DFT results

EAM (force field) gives TiPt (space group Cmcm) a volume of 16.5 Å³ per atom. Experiment gives TiPt (Pm-3m) a volume of 16.26 Å³/atom (diffraction).
WC gives monoclinic Pb2Sn4Te3Se3 (space group No. 12) (remark: doubtful: it includes the strain energy of another functional's geometry) an energy of formation of -0.38 eV per atom.
SG4 predicts that orthorhombic V5Ru (space group No. 65) (-1.5% biaxial strain in the (100) plane) has a theoretical band gap of 0.00 eV.
PBEsol predicts that tetragonal ScPt2Sn (space group No. 123) has a lowest optical phonon at the zone centre (negative if imaginary) of -34.42 cm⁻¹.
HSE06 gives orthorhombic Ca2ZnO3 (space group No. 71) an energy of formation of -2.34 eV per atom.
LDA predicts that cubic Sc3GaN (space group No. 221) has a density of states within about 0.2 eV of the Fermi level of 0.407 states/eV per atom, a shear modulus (Hill average) of 98.45 GPa, a Young's modulus (Hill average) of 235.4 GPa, an elastic constant C11 of 279.9 GPa, an elastic constant C12 of 53.30 GPa and an elastic constant C44 of 89.64 GPa.
PBEsol gives rhombohedral SrZrN2 (space group No. 166) a volume of 14.2 Å³ per atom.
PBEsol gives rhombohedral Ta2W3Ni (space group No. 166) a resistivity times mean free path, ρλ (in the basal plane) of 9.726 10⁻¹⁶ Ω m², a resistivity times mean free path, ρλ (along c) of 11.46 10⁻¹⁶ Ω m², a Poisson's ratio (Hill average) of 0.357, a longitudinal speed of sound in a polycrystal of 4.691 km/s, a transverse speed of sound in a polycrystal of 2.210 km/s and an elastic Debye temperature of 294.8 K.
PBEsol predicts that Rh2O3(II)-type Ga2O3 (+1% biaxial strain in the (100) plane) has a lowest optical phonon at the zone centre (negative if imaginary) of 131.2 cm⁻¹, a mean electronic relative permittivity of 4.734 and a long-wavelength refractive index (mean over directions) of 2.176. In experiments on unstrained Ga2O3 (β, C2/m), the electronic permittivity is 3.6 and the refractive index is 1.95 (at 800 nm, approximate, anisotropy very small).
PBEsol gives tetragonal GaAl2P2Sb (space group No. 119) (remark: doubtful) a static permittivity of 13.0.
r2SCAN predicts that In3AlSb2As2 (space group C2) (remark: without LO-TO splitting) has a top optical phonon of 331 cm⁻¹.
EAM (force field) predicts that tetragonal Ti3MoCuNi (space group No. 139) has a volume of 15.2 Å³ per atom.